antifluorite Na2S (space group Fm-3m) was studied in MACE-MPA-0 (machine-learned potential), where its volume equals 23.7 Å³/atom. In the lab, it shows a volume of 23.39 Å³/atom (diffraction).